Calculated properties

We ran HISS on SbScO3 in No. 160 and found that its theoretical band gap is 5.3 eV.
When Ag2CaSe2 in No. 164 is calculated with vdW-DF-C09 (remark: without LO-TO splitting), the highest Γ-point phonon frequency is 200 cm^-1.
We ran r²SCAN on Cs3TaS4 in I-43m (on the lattice of Tl3TaS4) and found that its ε(0) is 7.
When AlTl2La3 in No. 12 is calculated with r²SCAN, the average DOS within approximately ±0.4 eV of the Fermi level is 0.684 states/eV per atom and the highest Γ-point phonon frequency of the simulation cell is 200.9 cm^-1.
When Pd2Nb in No. 71 (under biaxial strain of -2% in the (100) plane) is calculated with LDA, the average DOS within approximately ±0.2 eV of the Fermi level is 0.621 states/eV per atom and the mean Fermi velocity ⟨vF⟩ is 5.031 10⁵ m/s.
We ran r2SCAN+D4 on Cd3MgS2Se2 in No. 42 and found that its hole effective mass (harmonic mean over directions) is 0.416 m_e.
We ran r²SCAN on Mg2Cd2S3Te in No. 160 (remark: without LO-TO splitting) and found that its highest Γ-point phonon frequency is 367 cm^-1.
We ran LDA on CuCsFr2F6 in No. 225 (constrained to the Fr2CsAgF6 lattice) and found that its largest local magnetic moment (spin contribution) is 1.049 μB.
We ran rSCAN on PtWTa2Se8 in No. 156 and found that its average DOS within approximately ±0.4 eV of the Fermi level is 0.500 states/eV per atom.
We ran HSE06 on BeHF in No. 24 and found that its crystal density is 1.462 g/cm³, its mean nearest-neighbor separation is 1.473 Å, its cell parameter along the b axis is 4.648 Å, its unit-cell parameter c is 6.785 Å and its average distance from H to its 2 nearest neighbors is 1.437 Å.
When NiZrSi4 in No. 166 is calculated with PET-OMat-S (machine-learned potential), the G_VRH is 63.01 GPa, the polycrystalline Young's modulus (Hill) is 161.2 GPa, the c11 is 193.9 GPa, the c12 is 97.11 GPa, the c13 is 63.17 GPa and the c33 is 259.4 GPa.
As measured, unstrained HfSiO4 (amorphous) has a band gap of 6.0 eV. When HfSiO4 in No. 141 (under biaxial strain of +1.5% in the (001) plane) is calculated with LAK, the theoretical band gap is 6.0 eV.
As measured, PdMn (P4/mmm) has a volume of 14.84 Å³/atom (diffraction). We ran HSE12s on CuAu-I-type PdMn and found that its mean atomic volume is 16 A^3/atom.
When WMoV3 in No. 63 is calculated with GAM, the mean atomic volume is 14 A^3/atom.
We ran PBEsol on Al3GaPAs3 in No. 6 and found that its heat of formation is -0.4 eV/atom.
We ran MACE-MPA-0 (machine-learned potential) on Al4NiRhRu2 in No. 25 and found that its G_VRH is 109.5 GPa, its polycrystalline Young's modulus (Hill) is 275.5 GPa, its ν_VRH is 0.258, its longitudinal wave velocity of the polycrystalline aggregate is 6.730 km s⁻¹, its polycrystalline shear wave velocity is 3.844 km s⁻¹ and its Debye temperature from elastic constants is 538.0 K.
We ran PET-OMat-S (machine-learned potential) on In2Ti6N in No. 164 (remark: doubtful: the cell is unstable against strain in DFT) and found that its c44 is 56.90 GPa, its ν_VRH is 0.285, its longitudinal wave velocity of the polycrystalline aggregate is 5.674 km s⁻¹, its polycrystalline shear wave velocity is 3.110 km s⁻¹ and its Debye temperature from elastic constants is 406.5 K.
When NbTaHfC2 in No. 44 is calculated with LDA (remark: doubtful: it includes the strain energy of another functional's geometry), the heat of formation is -0.7 eV/atom.
We ran PBEsol on GaTa3C in No. 63 and found that its Debye temperature from elastic constants is 375.9 K.
When In2HgMgF10 in No. 2 is calculated with DD-r2SCANH, the theoretical band gap is 7.4 eV.
We ran PBEsol on In2Ga3P3S3 in Pmm2 and found that its theoretical smallest valence-to-conduction band gap at the same k-point is 1.059 eV.
We ran PBEsol on CuIrCoBa in No. 8 and found that its mean atomic volume is 21 A^3/atom.
We ran r²SCAN on cubic Laves phase Ni2Y (in the CmNi2 lattice) and found that its lowest Γ-point phonon frequency excluding acoustic modes (imaginary reported as negative) is 127.2 cm^-1.
We ran rVV10 on PtTaSe3Te in No. 8 and found that its mean atomic volume is 24 A^3/atom.
When LiScIrAs in F-43m is calculated with PBEsol, the ν_VRH is 0.315, the longitudinal wave velocity of the polycrystalline aggregate is 4.787 km s⁻¹, the polycrystalline shear wave velocity is 2.490 km s⁻¹ and the Debye temperature from elastic constants is 339.0 K.
When Pt2RhMo3 in No. 123 (constrained to the Ta3RhPt2 lattice) is calculated with r²SCAN (remark: doubtful), the c-axis Drude plasma frequency is 3.934 eV.
When Al2Cu2Se3Te in No. 5 is calculated with OFR2, the hole effective mass (harmonic mean over directions) is 0.347 m_e.
When V4WNb in No. 216 is calculated with r²SCAN, the average DOS within approximately ±0.2 eV of the Fermi level is 0.412 states/eV per atom.
We ran r2SCAN-L on RbAu2PS4 in I222 and found that its hole effective mass (harmonic mean over directions) is 0.720 m_e.
We ran SevenNet-l3i5 (machine-learned potential) on Bi2Sr2O2Te3 in No. 12 and found that its B0 is 25 GPa.
We ran PBEsol on In2MgP2 in No. 166 and found that its heat of formation is -0.3 eV/atom.
Measurements on unstrained Ga2O3 (C2/m) find a volume of 10.44 Å³/atom (273 K, diffraction). When β-Ga2O3 in No. 12 (under uniaxial strain of -2% in the [010] direction) is calculated with GFN1-xTB (tight binding), the mean atomic volume is 11 A^3/atom.